Computed values

- spinel CuTi₂S₄, chlorine substitutional on sulfur (Cl_S), 12.5% Cl doping: r2SCAN (remark: doubtful) average DOS within approximately ±0.4 eV of the Fermi level 0.602 states/eV per atom
- body-centered cubic Au, (110) surface, 6.9 Å thick film: PBE+rVV10L (remark: doubtful) average DOS within approximately ±0.2 eV of the Fermi level 0.305 states/eV per atom
- Mg₃Zn₄S₆Se (P1): PBEsol calculated largest eigenvalue gap in the neighborhood of the Fermi level 2.200 eV, calculated energy of the lowest unoccupied state relative to the highest occupied state 2.200 eV
- Pb3Si5 (R3m), (11-20) surface, 4.3 Å film: PBE γ_surf 0.51 J/m2
- indium gallium aluminum antimonide InGa₂AlSb₄ (Pmm2), neutral gallium-on-antimony antisite (Ga_Sb) (next to 2 Al and 2 Ga), 32-atom simulation cell, -1.6% equibiaxial strain parallel to (001), a {001} plane of the underlying tetragonal lattice: PBEsol avg. 1NN radial relaxation around the defect (+ outward, − inward) -0.166 Å, maximum change in position of a host atom 0.192 Å
- MnP-type NiGe, (010) surface, 6.9 Å thick film: WC electron work function 4.48 eV
- Al₂CS (R3m): PBE electron effective mass 0.33 m_e
- indium gallium aluminum nitride InGaAl₂N₄ (Pm), neutral copper interstitial defect (Cuᵢ), 32-atom supercell, referenced to the pure elements: PET-OMat-S+D3(BJ) (machine-learned potential) energy of formation 4.06 eV
- magnesium zinc selenide MgZnSe₂ (P3m1), gallium substitutional on zinc (Ga_Zn), sublattice concentration 1/9: PBEsol lattice parameter a 4.112 Å, length of lattice vector c 6.705 Å, mean distance between the dopant and its 4 nearest neighbours 2.576 Å, per-atom volume change ΔV/V0 1.220 %
- CsRbIn2Br3F3 (R3m): LDA (remark: doubtful: the cell and its end members may not have kept one structure) ΔH_mix relative to Cs₂In₂Br₃F₃ (R3m) and Rb₂In₂Br₃F₃ (R3m) 4.246 meV/atom
- Sn₃S₃TeSe₂, atomically thin sheet: PBE+D3(BJ) (remark: doubtful) VBM depth below vacuum 6.12 eV
- scandium aluminum nitride Sc₃AlN₄ (R3̄m), neutral scandium monovacancy (V_Sc) (site 1 of 2), 32-atom supercell, referenced to the pure elements: r2SCAN energy of formation 10.24 eV
- magnesium zinc telluride MgZn₂Te₃ (P3m1), neutral zinc monovacancy (V_Zn) (site 1 of 2), supercell size: 24 atoms: PBEsol avg. 1NN radial relaxation around the defect (+ outward, − inward) -0.138 Å, maximum change in position of a host atom 0.352 Å
- BiSeI (Pnma), (010) surface, 4.2 Å film: PBEsol calculated band gap 1.97 eV; vs observed: BiSeI (Pnma): optical gap 1.29 eV (roughly, at an unstated temperature, by diffuse reflectance, on a single crystal)
- Sb2SSeTe (R3m), sheet, 1 layer: r2SCAN+D3(BJ) (remark: doubtful) CBM depth below vacuum 4.47 eV
- Ga₂AsSb (R3m), (112̄0) surface, 8.3 Å thick film: PET-MAD-S 1.6 (machine-learned potential) γ_surf 0.56 J/m2
- VAsO₅ (Pmn2₁), molybdenum substitutional on arsenic (Mo_As), sublattice concentration 1/4: HSE03 (remark: doubtful) calculated largest eigenvalue gap in the neighborhood of the Fermi level 1.539 eV
- WGe₂SiO₈ (Immm), neutral tungsten-on-germanium antisite (W_Ge), 24-atom supercell, referenced to the pure elements: PBE energy of formation -0.03 eV
- CdGa2 (P-3m1), Zn substituting for Ga, 1 in 18: PBE (remark: doubtful) average DOS within approximately ±0.4 eV of the Fermi level 0.343 states/eV per atom
- titanium iridium palladium silicide Ti₂IrPdSi₄ (Pm), neutral interstitial silicon (Siᵢ), 32-atom supercell, referenced to the pure elements: PBE energy of formation 1.34 eV
- BiSbSe₃ (R3m), lead substitutional on antimony (Pb_Sb), sublattice concentration 1/7: SCAN calculated energy of the lowest unoccupied state relative to the highest occupied state 0.000 eV
- auricupride (AuCu₃), (111) surface, 8.6 Å thick film: PBEsol mean nearest-neighbor separation 2.576 Å, geometric slab thickness excluding atomic radii 6.511 Å, closest atom–atom distance 2.548 Å
- WMoO6 (Pmn21), sheet, 2 layers: r2SCAN+rVV10 VBM depth below vacuum 8.51 eV
- scandium indium gallium nitride Sc₃InGa₂N₆ (C2/m): PBE calculated density 5.810 g/cm^3, mean nearest-neighbor separation 2.170 Å, lattice parameter a 10.06 Å, unit-cell parameter b 4.476 Å, length of lattice vector c 6.349 Å, conventional unit-cell parameter β 108.8 °